crystal	symmetry	system	theory	remark	result	lab value
Sr2Zn5Sn3	Cmm2	Ba substituting for Sr (next to 4 Sn and 12 Zn), 1 in 6	BEEF-vdW	doubtful: it includes the strain energy of another functional's geometry	energy of substitution -0.18 eV	-
MoPtPdNi	P4mm	-	EAM (force field)	doubtful: it relaxed to a cell whose proportions differ from the given one's by over 8%	B_0 162 GPa	-
NiAgSe3	C2/m	(010) surface plane, thickness t = 5.8 Å	PBEsol+DMFT	-	largest local d moment surviving at long times in the paramagnet 0.185 Bohr magnetons; largest instantaneous d-shell magnetic moment 1.073 Bohr magnetons; quasiparticle mass renormalization 1.312	-
Mg4La5Ag	P4/mmm	Cu-for-Ag substitution, substituted fraction x = 1/4	HSE06 hybrid DFT	-	DOS within ~0.4 eV of E_F 0.848 states/eV per atom	-
Ge2C	I41/amd	-	DFT (PBEsol)	-	theoretical energy gap 0.00 eV	-
Rh4InSn6	I-42m	(001) surface plane, thickness t = 9.7 Å	WC	doubtful	DOS within ~0.2 eV of E_F 0.452 states/eV per atom	-
Ir8Co	I4/mmm	(100) surface plane, thickness t = 4.0 Å	LDA+SOC	doubtful: it includes the strain energy of another functional's geometry	surface energy γ 3.41 J/m²	-
Y2PtGa8	P4/mmm	neutral Pt vacancy defect, 44 atoms per supercell	HSE06 hybrid DFT	-	DOS within ~0.4 eV of E_F 0.311 states/eV per atom	-
CrFe2Rh	I4/mmm	(100) surface, 7.2 Å film	r2SCAN meta-GGA	doubtful	E_vac − E_F 4.36 eV	-
In3NP2	I-4m2	O-for-P substitution, substituted fraction x = 1/10	MACE-MPA-0 (machine-learned potential)	-	energy of substitution -2.02 eV	-
LiScSi2O6	C2/c	-	HISS	-	theoretical min. direct gap 8.289 eV	-
Y8FeGa2	C2/m	(110) surface plane, thickness t = 14.3 Å	SG4	doubtful: it includes the strain energy of another functional's geometry	surface energy γ 1.10 J/m²	-
MgCr2O4	Cmcm	-	r2SCAN+rVV10	not the ground state	largest local magnetic moment (spin contribution) 2.543 Bohr magnetons	MgCr2O4 (I41/amd): ordered moment = 2.08 μB (for Cr, neutron diffraction)
PbFe2HfO6	Amm2	neutral O interstitial, 30 atoms per supercell	PBEsol+DMFT	not the ground state	largest local d moment surviving at long times in the paramagnet 4.690 Bohr magnetons; largest instantaneous d-shell magnetic moment 4.719 Bohr magnetons	-
In5Ga2Sn4	C2/m	neutral Sn vacancy (8-fold site), 33-atom cell, from the pure elements	SOGGA	doubtful: it includes the strain energy of another functional's geometry	E_form 0.69 eV	-
Mg12RhIn3	P4/mmm	Ga-for-In substitution (site 2 of 2), substituted fraction x = 1/6	r2SCAN meta-GGA	-	lattice parameter a 4.399 Å; c lattice constant 17.10 Å; average distance from the dopant site to its 12 nearest neighbors 3.092 Å; per-atom volume change ΔV/V_0 -1.214 %	-
CaPbTi2O6	Amm2	neutral O vacancy defect (site 1 of 4), 30 atoms per supercell	HSE06 hybrid DFT	-	theoretical largest energy gap near the Fermi level 2.681 eV; theoretical energy gap between occupied and unoccupied states 0.943 eV	-
La3Y2LuO9	P3m1	neutral O vacancy defect (next to 6 La), 45 atoms per supercell	r2SCAN meta-GGA	-	average outward relaxation of the first-neighbor shell around the defect 0.070 Å; maximum host-atom displacement 0.075 Å	-
Ti4S6TeSe	Cm	-	mBEEF	-	DOS within ~0.4 eV of E_F 0.252 states/eV per atom	-
SnI2O6F2	P21	neutral F vacancy (site 2 of 2), 44-atom cell, from the pure elements	HSE06+D3(BJ)	doubtful: it includes the strain energy of another functional's geometry	E_form 4.56 eV	-
YIr4Ga6	-	(001) thin film, ~9 Å thick, indexed on the ordered crystal's axes	r2SCAN meta-GGA	-	E_vac − E_F 4.73 eV	-
Pt3Ag2	I4/mmm	-	MACE-MPA-0 (machine-learned potential)	without LO-TO splitting	highest-frequency Γ mode without LO–TO splitting 156 cm⁻¹	-
LaCu2GaGe	P4/nmm	(100) surface plane, thickness t = 8.4 Å	r2SCAN meta-GGA	-	surface energy γ 1.38 J/m²	-
PbI2	Cmc21	-	HSE06 hybrid DFT	-	theoretical energy gap 2.95 eV	PbI2 (hexagonal, P-3m1): band gap = 2.3 eV (300 K, direct)
B2 RuAl	-	-	DFT (PBEsol)	doubtful	DOS within ~0.4 eV of E_F 0.716 states/eV per atom	-
SrScCuSeTe2	Cmcm	neutral Sc-on-Sr antisite, 36-atom cell	r2SCAN meta-GGA	-	theoretical largest energy gap near the Fermi level 0.428 eV; theoretical energy gap between occupied and unoccupied states 0.000 eV	-
NiCo2Te4	I41/amd	-	AM05	-	DOS within ~0.4 eV of E_F 0.530 states/eV per atom	-
PtTa2S4Se2	-	Cl-for-Se substitution in a sheet, substituted fraction x = 1/10	DFT-LDA	-	E_vac − E_F 5.40 eV	-
Ca2LaCu	P4mm	Ag-for-Cu substitution, substituted fraction x = 1/8	PET-OMat-S (machine-learned potential)	-	energy of substitution -0.32 eV	-
9R Li	-	(0001) surface plane, thickness t = 14.9 Å	vdW-DF	-	DOS within ~0.2 eV of E_F 0.508 states/eV per atom	-
CsLiCd3O4	Cm	-	r2SCAN meta-GGA	without LO-TO splitting	highest-frequency Γ mode without LO–TO splitting 513 cm⁻¹	-
MgCd4O5	I4/mmm	(110) surface plane, thickness t = 9.3 Å	HISS	doubtful: this k-mesh is coarse for a metal	IP 5.62 eV	-